Computed values

With DFT-r2SCAN, we obtain for CaH6IrRb (#160) a magnetic moment per atom of 0.00 μ_B/atom. Calculations on BOF (Pmn21) with DFT-r2SCAN yield a magnetic moment per atom of 0.00 μ_B/atom. With r2SCAN+rVV10, we obtain for NaO6TeV (#143) an enthalpy of formation of -1.82 eV/atom. Calculations on AgInTe4Zn2 (#121) with r2SCAN+rVV10 yield a min. optical phonon freq. of 40 1/cm and a wavenumber of the highest vibrational mode at the Brillouin zone center with TO–LO splitting of 192 1/cm. Calculations on F6Li2Mo (#14) with r2SCAN+U (remark: the magnetic order is undecided) yield a largest atom-resolved magnetic moment of 1.10 μB, a μ_0M_s of 0.23 T and an E(lowest non-FM order) − E(FM) of -0.1 meV per magnetic atom. With DFT-HSE06, we obtain for AlCl6I (#4) a calculated minimum direct band gap of 3.43 eV. Calculations on LaCu6O (Cmcm) with r2SCAN+rVV10 yield an enthalpy of formation of -0.68 eV/atom. With DFT-r2SCAN, we obtain for A15 GaNb3 a calculated band gap E_g of 0.00 eV. Measurements on it find a band gap of 0 eV (A15, a metal, no gap). Calculations on Ca3N4U (#65) with r2SCAN+rVV10 yield a mass density of 5.87 g cm⁻³, a formation energy ΔE_cp relative to the most competing phases of 24 meV atom⁻¹ and a cohesive energy per atom of 5.52 eV/atom. Calculations on Ba2O6PbZr (#125) with DFT-r2SCAN yield an enthalpy of formation of -2.76 eV/atom. Calculations on HfSe3 (#11) with r2SCAN+D4, averaged at 300 K yield an average effective mass of holes of 0.81 m_0. Experiment gives it a hole mass of 1.17 m_e (along a, nano-ARPES). With r2SCAN, of the electrons alone, at long wavelengths, we obtain for BiCdIO2 (#11) a birefringence δ of 0.129 and an optical index n of 2.287.